{"formula": "WTiO4", "sg": "Pmma", "case": "(100) surface, 5.9 Å film", "xc": "r²SCAN", "workfunction [eV]": 3.84}
{"formula": "NiCoRu", "sg": "P3m1, No. 156", "case": "(11-20) slab, 3.8 Å thick film", "xc": "r²SCAN", "remark": "doubtful", "workfunction [eV]": 4.20}
{"formula": "WNbS4", "sg": "Cm, No. 8", "case": "sheet, 1 monolayer", "xc": "optB86b-vdW", "workfunction [eV]": 6.05}
{"formula": "HfTiN2", "sg": "P4/mmm", "case": "(110) surface, 4.4 Å film", "xc": "LDA", "workfunction [eV]": 2.36}
{"formula": "Cu3Ni2", "sg": "C2/m, No. 12", "case": "(001) slab, 11.8 Å thick film", "xc": "LDA", "workfunction [eV]": 4.90}
{"formula": "ZrHf", "sg": "P-6m2, No. 187", "case": "(11-20) slab, 9.5 Å thick film", "xc": "GGA-PBE", "workfunction [eV]": 2.60}
{"formula": "La", "case": "(10-10) film, about 10 Å thick, with Y for the outermost La", "xc": "GGA-PBEsol", "workfunction [eV]": 3.33}
{"formula": "tantalum nitride (TaN)", "case": "(11-20) film, ≈9-Å-thick layer", "xc": "HSE06", "remark": "doubtful: this k-mesh is coarse for a metal", "workfunction [eV]": 4.57}
{"formula": "delafossite CoPdO2", "case": "(11-20) slab, 7.0 Å thick film", "xc": "GGA-PBEsol", "workfunction [eV]": 4.67, "measured": "CoPdO2 (R-3m): work function = 7.8 eV (single crystal, (0001) face, scanning tunnelling microscopy)"}
{"formula": "TaGeSi", "sg": "P3_212, No. 153", "case": "(0001) slab, 4.4 Å thick film", "xc": "GGA-PBE", "workfunction [eV]": 4.43}
{"formula": "W3Ti2", "sg": "C2/m, No. 12", "case": "(100) slab, 6.4 Å thick film", "xc": "GGA-PBE", "workfunction [eV]": 3.96}
{"formula": "tin monoxide (SnO)", "case": "F at the O position (F_O) in a sheet, 5.56% F doping", "xc": "GGA-PBE", "workfunction [eV]": 2.65}
{"formula": "Rh3Si2", "sg": "P-3m1, No. 164", "case": "(0001) slab, 10.1 Å thick film", "xc": "GGA-PBEsol", "workfunction [eV]": 4.64}
{"formula": "IrMnB4", "sg": "Pmm2, No. 25", "case": "(110) slab, 4.8 Å thick film", "xc": "GGA-PBE", "remark": "doubtful", "workfunction [eV]": 5.22}
{"formula": "CoNiSi4", "sg": "C2/m", "case": "(100) surface, 12.3 Å film", "xc": "r²SCAN+rVV10", "workfunction [eV]": 5.08}
{"formula": "Nb2GeSe", "sg": "Imm2, No. 44", "case": "(100) slab, 5.2 Å thick film", "xc": "GGA-PBE", "workfunction [eV]": 4.24}
{"formula": "ZnCd", "case": "(11-20) film, ≈9-Å-thick layer", "xc": "GGA-PBE", "workfunction [eV]": 3.97}
{"formula": "PtRhO4", "sg": "Cmmm, No. 65", "case": "(010) slab, 12.8 Å thick film", "xc": "GGA-PBE", "workfunction [eV]": 6.55}
{"formula": "MnFeAl2Sn2", "sg": "P-4m2", "case": "(001) surface, 17.9 Å film", "xc": "GGA-PBEsol", "workfunction [eV]": 4.57}
{"formula": "NbTaC2", "sg": "P4/mmm, No. 123", "case": "(110) slab, 8.9 Å thick film", "xc": "GGA-PBEsol", "workfunction [eV]": 3.66}
{"formula": "iron tetraboride (FeB4)", "sg": "Pnnm, No. 58", "case": "(010) slab, 7.9 Å thick film", "xc": "GGA-PBEsol", "workfunction [eV]": 5.84}
{"formula": "MnP-type palladium monosilicide", "sg": "Pnma, No. 62", "case": "(001) slab, 18.3 Å thick film", "xc": "r²SCAN+rVV10+SOC", "workfunction [eV]": 4.73}
{"formula": "Cr2Nb2CN", "sg": "P4mm, No. 99", "case": "(110) slab, 4.3 Å thick film", "xc": "GGA-PBE", "remark": "doubtful", "workfunction [eV]": 3.67}
{"formula": "Ag3V", "sg": "Pm-3m, No. 221", "case": "(111) slab, 7.2 Å thick film", "xc": "LDA", "workfunction [eV]": 4.51}
{"formula": "NiCuSe2S2", "sg": "P2/m", "case": "(110) surface, 5.8 Å film", "xc": "GGA-PBE", "workfunction [eV]": 5.06}
{"formula": "rock-salt zirconium nitride", "case": "(001) slab, 11.4 Å thick film", "xc": "rev-vdW-DF2", "workfunction [eV]": 2.63, "measured": "ZrN (Fm-3m): work function = 3.9 eV"}
{"formula": "Si5CGe4", "sg": "Imm2, No. 44", "case": "(100) slab, 7.5 Å thick film", "xc": "GGA-PBEsol", "workfunction [eV]": 4.76}
{"formula": "carbon (C)", "sg": "R-3m, No. 166", "case": "sheet, 1 monolayer", "xc": "LDA", "workfunction [eV]": 4.48, "measured": "C (graphene monolayer, P63/mmc): work function = 4.4 eV (monolayer, UPS)"}
{"formula": "WTa4C5", "sg": "I4/m, No. 87", "case": "(100) slab, 10.6 Å thick film", "xc": "GGA-PBE", "workfunction [eV]": 3.90}
{"formula": "In2Ir", "sg": "Fddd, No. 70", "case": "(010) slab, 5.0 Å thick film", "xc": "GGA-PBEsol", "workfunction [eV]": 4.34}
{"formula": "Cs", "case": "(110) film, about 8 Å thick, with Ba for the outermost Cs", "xc": "r²SCAN+D3(BJ)", "workfunction [eV]": 2.42}
{"formula": "cobalt monophosphide (CoP)", "case": "(100) film, thickness ≈ 8 Å, B substituted for the outermost P", "xc": "WC", "workfunction [eV]": 4.93}